Simulation summary

Within DFT (LDA), a (001) film of MoGe2 (about 12 Å thick) is found to have a mean density of states in a window of roughly ±0.2 eV centred on EF of 0.672 states/eV per atom. Within EAM (force field), TiMoW2Fe8 [P3m1] is found to have an average volume per atom of 13.0 Å3/atom. Within PET-OMat-S+D3(BJ) (machine-learned potential), the tungsten sulfide WS2 [P63/mmc, hexagonal] is found to have an average volume per atom of 17.6 Å3/atom. When it is measured, the volume is 17.68 Å³/atom (diffraction). Within DFT-PBE, Zn substituting for In (site 3 of 3) in ScIn3O6 [R3] (1 in 12) (remark: doubtful: it includes the strain energy of another functional's geometry) is found to have a substitutional energy of 2.08 eV. the manganese iron cobalt phosphide Mn2FeCo3P3 [Amm2, orthorhombic] was studied in PET-OMat-S (machine-learned potential), where its heat of formation equals -0.60 eV per atom. Within DFT-r2SCAN, a neutral P vacancy (V_P) in B2NP [R3m, rhombohedral] (28-atom cell, from the pure elements) is found to have an energy of formation of 2.67 eV. Within DFT-PBE, a (010)-oriented surface of hafnium tin oxide HfSnO4 [Cmmm, orthorhombic] (6.8 Å film) is found to have an E_vac − E_VBM of 7.78 eV. A (001)-oriented surface of NiSbSe [P213, cubic] (6.0 Å film) was studied in DFT-r2SCAN, where its mean density of states in a window of roughly ±0.2 eV centred on EF equals 0.731 states/eV per atom.